DFT results

According to PET-OMAD-S (machine-learned potential), GeSi$_9$ in R3m (remark: without LO-TO splitting) has an ω$_{max}$(Γ) of 500 1/cm.
According to DFT (PBEsol), ZnCd$_2$Te$_3$ in Cmc2$_1$ (+2% (010) biaxial strain) has a lattice parameter along the a axis of 4.557 angstrom, a unit-cell parameter b of 22.91 angstrom, a unit-cell parameter c of 7.513 angstrom, a ρ$_{calc}$ of 5.698 g/cm^3, an average nearest-neighbor distance of 2.708 angstrom and a d$_{min}$(Zn–first shell) of 2.630 angstrom.
At the DFT (PBEsol) level, MoWC in Pna2$_1$ (remark: doubtful: it includes the strain energy of another functional's geometry) shows a formation energy of -0.15 eV per atom.
At the HSE06 hybrid DFT level, CdPb$_2$SeTe$_2$ in P3m1 (3 GPa) shows a theoretical minimum vertical band gap of 1.021 eV.
At the DFT (PBE) level, a nanosheet of Sn$_2$TiS$_6$ shows an electron affinity χ of 5.85 eV.
At the SevenNet-0+D3(BJ) (machine-learned potential) level, γ-GaSe in R3m (+1% (0001) biaxial strain) shows a V/N of 25.2 Å^3/atom. When unstrained GaSe (P63/mmc) is measured, the volume is 24.24 Å³/atom (diffraction).
At the DFT (PBEsol) level, Li$_4$BN$_2$Cl in P4/mmm shows a ρ$_{calc}$ of 1.237 g/cm^3, an average nearest-neighbor distance of 1.872 angstrom, a lattice parameter along the a axis of 4.186 angstrom, a unit-cell parameter c of 7.816 angstrom and an average distance from the Li site to its 2 nearest neighbors of 2.094 angstrom.
According to r2SCAN meta-GGA, w-BN in P63mc has a theoretical band gap E$_g$ of 5.73 eV. As measured, BN (hexagonal, P63/mmc) has a band gap of 6.0 eV (direct).
According to PET-MAD-S 1.6 (machine-learned potential), perovskite CdCsF3 has a lowest ω$_{opt}$(Γ) (< 0 if imaginary) of 82.14 1/cm.
At the r2SCAN meta-GGA level, SnGeSi4N8 in Pm shows a hole effective mass (harmonic mean over directions) of 1.197 m0.
At the DFT (PBE) level, AlCo in R$\bar{3}$m shows a net magnetic moment μ of 0.36 Bohr magnetons per atom.
At the PW91 level, In$_4$AuNi$_7$ in P$\bar{6}$m2 (16 GPa) shows a DOS within ~0.4 eV of E$_F$ of 0.586 states/eV per atom.
According to DFT (PBE), alpha-PbCsCl$_3$ has a V/N of 37.7 Å^3/atom. Experiment gives PbCsCl3 (Pm-3m) a volume of 35.22 Å³/atom (diffraction).
At the LAK level, InCd in Pm$\bar{3}$m (remark: doubtful: it includes the strain energy of another functional's geometry) shows a total-energy difference E − E_Cmmm of 37.91 meV/atom.
At the DFT (PBEsol) level, LaTi2BiO6 in Cm shows a formation energy of -2.69 eV per atom.
According to DFT (PBE), rutile GeO$_2$ (+1% (001) biaxial strain) has an effective mass of electrons of 0.23 m0.
According to MACE-MPA-0 (machine-learned potential), HfTiSr$_2$O$_6$ in P4mm has a V/N of 13.4 Å^3/atom.
According to PET-OMAD-S (machine-learned potential), GaTlZnO$_4$ in R3m (+1% strain applied along the [11$\bar{2}$0] axis) has an energy difference ΔE with respect to the unstrained lattice of 0.446 meV/atom and a uniaxial tensile stress (negative in compression) of 1.174 GPa.
According to DFT (PBEsol), PtMn$_3$O in P$\bar{4}$m2 (+0.8% strain applied along the [110] axis) (remark: doubtful: the cells may differ in a second way, such as a distortion that only some of them made, so their differences needn't come from the stated change) has a DOS within ~0.4 eV of E$_F$ of 0.896 states/eV per atom, a spin polarization around the Fermi energy of 2.91 %, a largest local magnetic moment (spin contribution) of 2.772 μ_B and an energy difference ΔE with respect to the unstrained lattice of -0.388 meV/atom.
According to DFT (PBEsol), GaLiSTe in R3m has a V/N of 24.6 Å^3/atom.
According to DFT (PBEsol), TiSiO$_4$ in Cmmm has a hole effective mass (harmonic mean over directions) of 1.778 m0, a G$_{VRH}$ of 149.6 GPa, a polycrystalline Young's modulus (Hill) of 375.8 GPa, a ν$_H$ of 0.256 and a polycrystalline longitudinal sound velocity of 10.36 km s⁻¹.
At the PET-MAD-S 1.6 (machine-learned potential) level, GaIn$_2$K in F$\bar{4}$3m shows an elastic constant C$_{11}$ of 35.19 GPa, an elastic constant C$_{12}$ of 22.94 GPa and an elastic constant C$_{44}$ of -11.75 GPa.
At the HSE06 hybrid DFT level, VMnO$_4$ in Pmn2$_1$ shows a net magnetic moment μ of 0.67 Bohr magnetons per atom.
At the optB88-vdW level, zincblende ZnS shows a G$_{VRH}$ of 30.70 GPa, a polycrystalline Young's modulus (Hill) of 80.50 GPa, an elastic constant C$_{11}$ of 96.34 GPa, an elastic constant C$_{12}$ of 58.34 GPa and an elastic constant C$_{44}$ of 42.34 GPa. Measurements on it find a shear modulus of 33 GPa (cubic, polycrystal, 293 K), a Young's modulus of 74.5 GPa (Cleartran), a C11 of 102 GPa (sphalerite, single crystal, 298 K), a C12 of 65 GPa (cubic, single crystal) and a C44 of 46.1 GPa (cubic, 293 K).